{"compound": "tetragonal SrGaAlTe₄", "space_group": "P4/nbm, No. 125", "method": "HSE06 hybrid DFT", "calculated smallest direct gap [eV]": 1.56}
{"compound": "AgGaTe2", "space_group": "P-4m2", "method": "HSE06 hybrid DFT", "calculated smallest direct gap [eV]": 0.55, "calculated E_gap with SO coupling [eV]": 0.31, "experiment": "AgGaTe2 (I-42d): band gap 1.15 eV; AgGaTe2 (chalcopyrite, I-42d): band gap 1.32 eV (298 K, direct)"}
{"compound": "defect chalcopyrite cadmium gallium telluride", "method": "r²SCANh", "calculated smallest direct gap [eV]": 2.11, "calculated E_gap with SO coupling [eV]": 1.81, "ρ [g/cm3]": 5.53, "experiment": "density 5.77 g/cm³ (defect chalcopyrite)"}
{"compound": "tetragonal MgCdSn₂Sb₄", "space_group": "I4̄, No. 82", "method": "HSE06 hybrid DFT", "calculated smallest direct gap [eV]": 0.65, "calculated E_gap with SO coupling [eV]": 0.42}
{"compound": "orthorhombic ThTaN₃", "space_group": "Pnma, No. 62", "method": "HSE06 hybrid DFT", "calculated smallest direct gap [eV]": 1.53, "calculated E_gap with SO coupling [eV]": 1.43, "ρ [g/cm3]": 11.65, "energy relative to the most stable decomposition products [meV atom⁻¹]": -166}
{"compound": "monoclinic Zn₃TeSe₂", "space_group": "Cc, No. 9", "method": "HSE06 hybrid DFT", "calculated smallest direct gap [eV]": 2.20}
{"compound": "monoclinic CsRuS₂", "space_group": "C2/c, No. 15", "method": "HSE06 hybrid DFT", "calculated smallest direct gap [eV]": 1.29, "calculated E_gap with SO coupling [eV]": 1.14}
{"compound": "monoclinic Cd₂Zn₂TeSe₃", "space_group": "C2, No. 5", "method": "r2SCAN meta-GGA", "calculated smallest direct gap [eV]": 1.26}
{"compound": "orthorhombic bismuth niobate", "method": "HSE06 hybrid DFT", "calculated smallest direct gap [eV]": 4.47, "calculated E_gap with SO coupling [eV]": 4.10, "experiment": "band gap 3.08 eV (powder, diffuse reflectance); BiNbO4 (P-1): band gap 3.36 eV (powder, diffuse reflectance)"}
{"compound": "monoclinic Mg₂HgSe₃", "space_group": "Cc, No. 9", "method": "HSE06 hybrid DFT", "calculated smallest direct gap [eV]": 2.20}
{"compound": "tetragonal Zn₂GeSiP₄", "space_group": "I4̄, No. 82", "method": "HSE06 hybrid DFT", "calculated smallest direct gap [eV]": 2.07, "calculated E_gap with SO coupling [eV]": 1.87}
{"compound": "Mg4HgS5", "space_group": "Cmc21", "method": "HSE06 hybrid DFT", "calculated smallest direct gap [eV]": 3.38, "calculated E_gap with SO coupling [eV]": 3.36}
{"compound": "trigonal CdZn₃O₄", "space_group": "P3m1, No. 156", "method": "HSE06 hybrid DFT", "calculated smallest direct gap [eV]": 1.70, "calculated E_gap with SO coupling [eV]": 1.70, "experiment": "CdZn3O4 (alloy, P63mc): band gap 2.46 eV (film, near-band-edge luminescence)"}
{"compound": "orthorhombic calcium tellurate", "space_group": "Pbcn, No. 60", "method": "HSE06 hybrid DFT", "calculated smallest direct gap [eV]": 4.35, "calculated E_gap with SO coupling [eV]": 4.36}
{"compound": "Tl2BaO2", "space_group": "R-3m", "method": "HSE06 hybrid DFT", "calculated smallest direct gap [eV]": 2.58, "calculated E_gap with SO coupling [eV]": 2.27}
{"compound": "Ba2TiS4", "space_group": "Pnma", "method": "HSE06 hybrid DFT", "calculated smallest direct gap [eV]": 2.95}
{"compound": "monoclinic ZnBe₂Te₃", "space_group": "Cc, No. 9", "method": "HSE06 hybrid DFT", "calculated smallest direct gap [eV]": 3.11}
{"compound": "orthorhombic Cs₂GeTe₄", "space_group": "Pnma, No. 62", "method": "HSE06 hybrid DFT", "calculated smallest direct gap [eV]": 1.03, "calculated E_gap with SO coupling [eV]": 0.93}
{"compound": "orthorhombic Bi₂TiO₅", "space_group": "Cmc2₁, No. 36", "method": "HSE06 hybrid DFT", "calculated smallest direct gap [eV]": 3.88, "calculated E_gap with SO coupling [eV]": 3.60}
{"compound": "PbGa2O5", "space_group": "Cmcm", "method": "HSE06 hybrid DFT", "calculated smallest direct gap [eV]": 2.59, "calculated E_gap with SO coupling [eV]": 2.36, "ρ [g/cm3]": 7.14, "energy relative to the most stable decomposition products [meV atom⁻¹]": 86}
{"compound": "rhombohedral InNbO₃", "space_group": "R3̄, No. 148", "method": "HSE06 hybrid DFT", "calculated smallest direct gap [eV]": 1.67, "calculated E_gap with SO coupling [eV]": 1.10}
{"compound": "tetragonal CsBa₂Nb₃O₁₀", "space_group": "P4/mmm, No. 123", "method": "HSE06 hybrid DFT", "calculated smallest direct gap [eV]": 3.20}
{"compound": "orthorhombic ZnScCrS₄", "space_group": "Imma, No. 74", "method": "HSE06 hybrid DFT", "calculated smallest direct gap [eV]": 2.03}
{"compound": "zinc-blende magnesium telluride", "method": "HSE06 hybrid DFT", "calculated smallest direct gap [eV]": 3.32, "calculated E_gap with SO coupling [eV]": 3.04, "experiment": "band gap 3.5 eV (quoted in the Experimental column of Table 1)"}
{"compound": "inverse trirutile Cr₂TeO₆", "method": "HSE06 hybrid DFT", "calculated smallest direct gap [eV]": 3.63, "ρ [g/cm3]": 5.85, "energy relative to the most stable decomposition products [meV atom⁻¹]": -129}
{"compound": "rock-salt scandium nitride", "space_group": "Fm3̄m, No. 225", "method": "r²SCANh", "calculated smallest direct gap [eV]": 1.94, "ρ [g/cm3]": 4.32, "experiment": "smallest direct gap 2.1 eV (rock-salt), density 4.21 g/cm³ (B1)"}
{"compound": "monoclinic SnV₄O₁₂", "space_group": "C2, No. 5", "method": "HSE06 hybrid DFT", "calculated smallest direct gap [eV]": 4.34, "calculated E_gap with SO coupling [eV]": 4.23}
{"compound": "Ba3Ga3TaSi2O14", "space_group": "P321", "method": "HSE06 hybrid DFT", "calculated smallest direct gap [eV]": 5.74}
{"compound": "tetragonal AgCuZnGeTe₄", "space_group": "I4̄, No. 82", "method": "r²SCANh", "calculated smallest direct gap [eV]": 0.99, "calculated E_gap with SO coupling [eV]": 0.81, "ρ [g/cm3]": 5.93, "energy relative to the most stable decomposition products [meV atom⁻¹]": -2}
{"compound": "tetragonal Cd₄TeS₃", "space_group": "I4̄2m, No. 121", "method": "HSE06 hybrid DFT", "calculated smallest direct gap [eV]": 1.79, "calculated E_gap with SO coupling [eV]": 1.66}
{"compound": "BaCN2", "space_group": "R-3c", "method": "HSE06 hybrid DFT", "calculated smallest direct gap [eV]": 3.28, "calculated E_gap with SO coupling [eV]": 3.29}
{"compound": "orthorhombic indium monosulfide", "space_group": "Pnnm, No. 58", "method": "HSE06 hybrid DFT", "calculated smallest direct gap [eV]": 2.45, "calculated E_gap with SO coupling [eV]": 1.88, "experiment": "smallest direct gap 2.58 eV (orthorhombic, single crystal, 10 K, optical absorption), band gap 1.9 eV (orthorhombic)"}